Calculated properties

- MgNb₂O₆ (magnesium metaniobate) (Amm2, No. 38): GGA-PBEsol (remark: without LO-TO splitting) highest-frequency Γ mode without LO–TO splitting 971 cm-1 [expt.: MgNb2O6 (Pbcn): highest zone-centre phonon 906.8 cm⁻¹ (powder, doped, Raman)]